First-principles data

BiGaGe7O18 (space group P-421m); DFT (r2SCAN); average volume per atom 9.8 Å³/atom
protactinium nitride (PaN) (space group No. 225); DFT (r2SCAN); average volume per atom 15.1 Å³/atom
MnFe₄CoRh₂ (space group No. 129); DFT (r2SCAN); average volume per atom 12.7 Å³/atom
LaY₂BiTa₂O₁₂ (space group No. 13); DFT-PBEsol; average volume per atom 12.9 Å³/atom
Zr₂W₃Re (space group No. 166); DFT (r2SCAN); average volume per atom 18.2 Å³/atom
Fe₅Co₂B₂ (space group No. 141); DFT (r2SCAN); average volume per atom 10.1 Å³/atom
MoAl (space group No. 164); DFT (r2SCAN); average volume per atom 15.1 Å³/atom
La₁₃P₁₂Br₃ (space group No. 87); r2SCAN+rVV10; average volume per atom 30.1 Å³/atom
Zn₄SiP₄ (space group No. 115); DFT (r2SCAN); average volume per atom 18.4 Å³/atom
Ni4Hg2ZnAl2 (space group I4/mmm); DFT (r2SCAN); average volume per atom 13.7 Å³/atom
monoclinic hafnium oxide (space group No. 14); DFT (r2SCAN); average volume per atom 11.5 Å³/atom; vs expt.: volume 11.53 Å³/atom (diffraction)
SrCdSbF (space group No. 129); r2SCAN+rVV10; average volume per atom 23.3 Å³/atom
NaB₇C₂ (space group No. 123); r2SCAN+rVV10; average volume per atom 9.8 Å³/atom
ordered Zr₀.₅Ti₀.₅Al₃ (space group No. 123); DFT-PBEsol; average volume per atom 16.4 Å³/atom
Ni2SiO4 (space group Fd-3m); DFT (r2SCAN); average volume per atom 9.3 Å³/atom; vs expt.: volume 9.30 Å³/atom (293 K, diffraction)
Sc₄Ta₂W₂Co₁₁ (space group No. 166); DFT (r2SCAN); average volume per atom 13.8 Å³/atom
Cd2In3Sn3O12 (space group I213); DFT (r2SCAN); average volume per atom 13.3 Å³/atom
Ta₃WNiSi (space group No. 35); DFT-PBEsol; average volume per atom 15.2 Å³/atom
W7C3 (space group P63); DFT (r2SCAN); average volume per atom 12.8 Å³/atom
RaLaFe₂O₅ (space group No. 55); DFT (r2SCAN); average volume per atom 13.9 Å³/atom
Li2Mg5S6 (space group P42/nmc); DFT (r2SCAN); average volume per atom 21.0 Å³/atom
MgHf₃N (space group No. 221); DFT (r2SCAN); average volume per atom 17.7 Å³/atom
alpha-tungsten monoboride; DFT (r2SCAN); average volume per atom 10.3 Å³/atom; vs expt.: volume 10.27 Å³/atom (diffraction)
Zr₃Te (space group No. 38); DFT-PBEsol; average volume per atom 23.3 Å³/atom
Ta₃N (space group No. 15); DFT (r2SCAN); average volume per atom 14.8 Å³/atom
PdHf₃O₈ (space group No. 3); DFT-PBEsol; average volume per atom 11.7 Å³/atom
Ta₃Mo₂B₂ (space group No. 65); DFT (r2SCAN); average volume per atom 13.5 Å³/atom
ordered Ba₁.₇₅Sr₀.₂₅PbTiO₆ (space group No. 25); DFT (r2SCAN); average volume per atom 14.5 Å³/atom
Nb₂CP MAX phase; DFT (r2SCAN); average volume per atom 13.7 Å³/atom
V₆C₂N (space group No. 162); r2SCAN+rVV10; average volume per atom 10.6 Å³/atom
rock-salt tantalum nitride; DFT (r2SCAN); average volume per atom 10.6 Å³/atom; vs expt.: TaN (P6/mmm): volume 11.31 Å³/atom (diffraction)
Th₃GeO₄ (space group No. 123); DFT-PBEsol; average volume per atom 17.1 Å³/atom